Calculated properties

[N12] Ba2O6SnTi (Fm-3m): calculated bandgap = 2.92 eV
[MS-PBEl] Zn3SbI3 (Pm) (remark: doubtful: it includes the strain energy of another functional's geometry): E_form = -0.36 eV per atom
[SevenNet-0 (machine-learned potential)] CsI6KLaRb (R3): Θ_D (elastic) = 57.55 K
[DFT-HSE06] SnTi2Zn (P4/mmm): elastic modulus C13 = 73.03 GPa, elastic modulus C33 = 169.1 GPa, elastic modulus C44 = 67.91 GPa, Poisson's ratio (Voigt–Reuss–Hill average) = 0.297, aggregate compressional wave velocity V_P = 5.175 km s⁻¹, transverse elastic wave velocity in the polycrystal = 2.780 km s⁻¹
[DFT-r2SCAN] Na2Sb2Th (P-3m1): density = 5.455 g/cc, average nearest-neighbor distance = 3.106 Å, length of lattice vector a = 4.778 Å, lattice parameter c = 8.029 Å, Sb-site bond length averaged over the 7 nearest neighbours = 3.175 Å
[DFT-r2SCAN] MgIn2GeO6 (R3): E_form = -2.06 eV per atom
[DFT-PBEsol] AsCdMn2N (Cmcm): net magnetization = 0.00 μ_B/atom
[DFT-PBEsol] Co4NiTi (F-43m), fixed TiIrCo4 cell (remark: doubtful): net magnetization = 0.91 μ_B/atom
[DFT-PBEsol] Ag2AlAsS4 (P1), +1.6% biaxial strain in the (001) plane: V/N = 21.2 Å³/atom
[DFT-HSE06] ScAl3N4 (Amm2), at 4 GPa: calculated direct gap E_g,dir = 4.429 eV
[optB88-vdW] hcp palladium: density of states N(E) averaged over approximately E_F ± 0.4 eV = 1.963 states/eV per atom, direction-averaged Drude plasma frequency = 6.381 eV, Drude plasma frequency for light polarized along c = 6.326 eV, orientation-averaged ρλ product = 4.290 10⁻¹⁶ Ω m², bulk resistivity × MFP, basal plane = 4.050 10⁻¹⁶ Ω m², ρλ figure of merit for c-axis transport = 4.865 10⁻¹⁶ Ω m² [measured: Pd (Fm-3m): plasma energy 5.46 eV (Drude fit by eye to infrared optical constants)]
[DFT-PBEsol] Fe2IKO6 (R3) (remark: doubtful): hole effective mass (harmonic mean over directions) = 2.078 m_0
[DSH+SOC] H4La4S2SeTe (C2/m), (010) biaxial strain, ε = +1.5%: calculated bandgap = 2.89 eV
[DFT-HSE06] As2HfTi2Zr (I4mm), pressure: 10 GPa: V/N = 16.4 Å³/atom
[r2SCAN+D3(BJ)] C2Cl4S2 (P21/c), pressure: 6 GPa: lowest optical-branch frequency at the BZ center (negative for an imaginary mode) = 66.49 cm-1
[DFT-r2SCAN] CuInPd2 (Fm-3m): V/N = 15.3 Å³/atom